Computed values

According to HSE, Cs3Ag2I (P4/mmm) (-3% uniaxial strain along [100]) has a lattice constant c of 13.94 Å, a density of 4.271 g/cm³, a mean distance to the nearest neighbour of 3.950 Å, a shortest distance from Ag to its first shell of neighbours of 3.937 Å, a longest distance from Ag to its first shell of neighbours of 4.699 Å and a mean transverse strain of 0.563 %.

According to PET-OMAD-S (machine-learned potential), Cu2CdSnSe3Te (Amm2) has a formation energy of -0.28 eV per atom.

At the HSE level, Rh3Zn2As (P-3m1) shows a density of states within about 0.2 eV of the Fermi level of 0.257 states/eV per atom.

At the r²SCAN level, LuPt2Al2 (P4/nmm) (-1% uniaxial strain along [110]) shows a volume of 17.7 Å³ per atom.

At the rVV10 level, monoclinic CBr4 (C2/c) (at 8 GPa) shows a hole mass (harmonic mean over directions) of 0.877 m_e.

According to WC, AuBiO2 (P2_1/m) has a calculated band gap of 0.86 eV.

According to TASK, Ca4N2HBr (R-3m) (on the lattice of Sr4N2HBr) has a calculated band gap of 3.78 eV.

At the revPBE0 level, Tl3SeO3F3 (R3) (on the lattice of Tl3TeO3F3) shows an onset of strong absorption (10 per μm) of 4.306 eV, a reflectance at 589 nm of 9.656 %, a refractive index at 589 nm of 1.902, an extinction coefficient at 589 nm of 0.000, a refractive index at 193 nm of 2.228 and an extinction coefficient at 193 nm of 0.346.

According to GGA-PBEsol, hexagonal dilithium peroxide has a calculated smallest direct gap of 2.124 eV. In the lab, LiO (P63/mmc) shows an optical gap of 3.0 eV (powder, 295 K, UV/Vis diffuse reflectance).

According to MACE-MPA-0 (machine-learned potential), Ir2NiCu2Al5 (Cm) has a bulk modulus of 128 GPa.

At the r2SCAN+D3(BJ) level, HfTiZr2S8 (C2) shows a volume of 21.7 Å³ per atom.

At the rev-vdW-DF2 level, HfZrPtS3Se3 (Cm) shows a volume of 22.2 Å³ per atom.

At the HSE level, ScPt2Zn2 (P4/mmm) shows a volume of 17.0 Å³ per atom.

At the HSE06+D3 level, orthophosphoric acid (Cm) (at 2 GPa) shows a volume of 8.6 Å³ per atom. When H3PO4 (P212121) at ambient pressure is measured, the volume is 9.15 Å³/atom (295 K, diffraction).

According to LDA, CsCl-type CoSi (Pm-3m) (no spin) has a density of states within about 0.4 eV of the Fermi level of 0.921 states/eV per atom.

At the r²SCAN level, InTiTe2 (P4/mmm) shows a net magnetic moment of 0.51 μB per atom.

At the GGA-PBEsol level, RbCoO2 (P6_3/mmc) shows a bulk modulus of 140 GPa.

According to vdW-DF-cx, Fe4Ir2GaSi (P-4m2) has a density of states within about 0.2 eV of the Fermi level of 0.509 states/eV per atom, a spin polarisation near the Fermi level of -25.15 % and a largest spin moment on one atom of 2.787 μB.

According to LDA, Li2CdSiS2Se2 (Fmm2) (remark: doubtful) has a hole mass (harmonic mean over directions) of 0.950 m_e.

At the TASK level, SrPd2In (Pmma) shows a density of states within about 0.2 eV of the Fermi level of 0.342 states/eV per atom.

At the r²SCAN level, HfTaTi2O8 (C2/m) (+1.5% biaxial strain in the (001) plane) shows a density of states within about 0.4 eV of the Fermi level of 0.233 states/eV per atom, a spin polarisation near the Fermi level of 84.42 %, a largest spin moment on one atom of 0.434 μB, an energy relative to the unstrained cell of 5.125 meV/atom and a mean in-plane stress, positive in tension of 4.957 GPa.

At the GGA-PBEsol level, Sc4AsSe3 (Cmmm) (+1.5% uniaxial strain along [010]) shows a density of states within about 0.2 eV of the Fermi level of 0.472 states/eV per atom, an energy relative to the unstrained cell of 2.415 meV/atom and a uniaxial stress, positive in tension of 2.799 GPa.

At the r²SCAN level, ditantalum boride (I4/mcm) (-1.5% uniaxial strain along [100]) shows a volume of 13.5 Å³ per atom. In experiments on unstrained Ta2B (I4/mcm), the volume is 13.56 Å³/atom (diffraction).

According to HSE06+BSE, Li3SeH (Pm-3m) (+1% biaxial strain in the (111) plane) has a binding energy of the lowest direct exciton of 0.345 eV, an energy of the lowest bright exciton of 4.599 eV and a refractive index at 589 nm with excitons of 2.617.